Computed values

DFT (LDA) predicts that CrVO4-type PVO4 (parallel spin configuration) has a total magnetic moment per atom of 0.3 Bohr magnetons per atom.
BEEF-vdW predicts that MoTlO4 (Cmmm) has a total magnetic moment per atom of 0.1 Bohr magnetons per atom.
DFT-r2SCAN predicts that Ti2Si2O7 (C2/m, monoclinic) (in the unit cell of Sc2Si2O7) has a total magnetic moment per atom of 0.2 Bohr magnetons per atom.
rVV10 predicts that MgNi2Cl6 (C2/m, monoclinic) has a total magnetic moment per atom of 0.4 Bohr magnetons per atom.
DFT-HSE06 predicts that TiMoTaO6 (P-31c, trigonal) (under uniaxial strain of -3% in the [11-20] direction) has a total magnetic moment per atom of 0.3 Bohr magnetons per atom.
DFT-r2SCAN gives Fe3CoPd2 (C2/m) a total magnetic moment per atom of 2.0 Bohr magnetons per atom.
r2SCAN-L gives MnCrF6 (R-3, rhombohedral) (in the unit cell of CdCrF6) a total magnetic moment per atom of 0.9 Bohr magnetons per atom.
DFT-PBEsol gives CrFe5Pd2 (I4/mmm) (remark: doubtful) a total magnetic moment per atom of 1.0 Bohr magnetons per atom.
DFT-HSE06 gives URh2Ge2 (I4/mmm) (+1.6% uniaxial strain along [100]) a total magnetic moment per atom of 0.0 Bohr magnetons per atom.
BEEF-vdW gives LiMnAsO (Pmma) a total magnetic moment per atom of 0.0 Bohr magnetons per atom.
rMS-RPBEl predicts that Fe (Fm-3m) (+1% uniaxial strain along [111]) (remark: doubtful) has a total magnetic moment per atom of 2.7 Bohr magnetons per atom. In the lab, unstrained Fe (Im-3m) shows a saturation moment per atom of 2.22 μB (ground state).
LAK predicts that Cs3FeO4 (I4/mmm, tetragonal) has a total magnetic moment per atom of 0.6 Bohr magnetons per atom.
DFT-HSE06 gives CdMnS2 (Cm, monoclinic) a total magnetic moment per atom of 0.0 Bohr magnetons per atom.
HSEsol gives CdMnGe (P4/nmm, tetragonal) (in the unit cell of CdMnSi) a total magnetic moment per atom of 0.0 Bohr magnetons per atom.
r2SCAN-L predicts that ReFe2Al (F-43m) (on the lattice of MnFe2Al) has a total magnetic moment per atom of 0.9 Bohr magnetons per atom.
DFT-PBEsol gives Co11Si5 (Pm-3m, cubic) a total magnetic moment per atom of 0.7 Bohr magnetons per atom.
DFT-r2SCAN predicts that PdCo2RhO6 (R3, rhombohedral) (ordered R3 structure with 100% unlike-atom pairs) has a total magnetic moment per atom of 0.3 Bohr magnetons per atom.
HLE17 gives Cr2BiTe6 (P-31m) (spins alternating (11-20) planes) a total magnetic moment per atom of 0.0 Bohr magnetons per atom.
DFT-r2SCAN gives Co4Cu3 (I4/mmm, tetragonal) ([100] axis strained by -3%, remaining dimensions unchanged) a total magnetic moment per atom of 1.0 Bohr magnetons per atom.
PBEsol+SOC predicts that cubic barium ruthenium trioxide has a total magnetic moment per atom of 0.3 Bohr magnetons per atom. Experiment gives it a saturation moment per atom of 0.16 μB (3C cubic perovskite).
HSEsol predicts that NiTaF6 (I4/mmm, tetragonal) has a total magnetic moment per atom of 0.1 Bohr magnetons per atom.
DFT-PBEsol gives B2 MnPd (Pm-3m) (-1.2% biaxial strain in the (001) plane) (remark: not the ground state) a total magnetic moment per atom of 2.2 Bohr magnetons per atom.
DFT-PBEsol gives FeMnPt3Ni (P4mm) (remark: not the ground state) a total magnetic moment per atom of 1.2 Bohr magnetons per atom.
DFT-PBEsol predicts that Y2IrCo3 (R-3m, rhombohedral) (remark: doubtful: it relaxed to a cell whose proportions differ from the given one's by over 8%) has a total magnetic moment per atom of 0.3 Bohr magnetons per atom.
PBEsol+SOC predicts that NpPd2Si2 (I4/mmm, tetragonal) has a total magnetic moment per atom of 0.0 Bohr magnetons per atom.
DFT-HSE06 gives LaRh2O6 (P-31m) (-1.2% biaxial strain in the (10-10) plane) a total magnetic moment per atom of 0.3 Bohr magnetons per atom.
N12 predicts that Fe3NiS6 (R-3) has a total magnetic moment per atom of 0.2 Bohr magnetons per atom.
HISS gives Rh4NiCu5 (P3m1, trigonal) (-0.5% equibiaxial strain in (0001)) a total magnetic moment per atom of 0.5 Bohr magnetons per atom.
SOGGA predicts that HgMnSeTe (P3m1, trigonal) (in the unit cell of HgZnSeTe) has a total magnetic moment per atom of 1.2 Bohr magnetons per atom.
DFT-r2SCAN gives Heusler Co2MnGa a total magnetic moment per atom of 1.1 Bohr magnetons per atom. As measured, it has a saturation moment per atom of 1 μB (cubic Heusler).
DFT-PBEsol gives MnCoSn (Cmcm, orthorhombic) a total magnetic moment per atom of 1.1 Bohr magnetons per atom. Experiment gives MnCoSn (Ni2In type, P63/mmc) a saturation moment per atom of 0.7 μB.
DFT (LDA) gives LiCoCl3 (Cmc21) (spins alternating (001) planes) a total magnetic moment per atom of 0.0 Bohr magnetons per atom.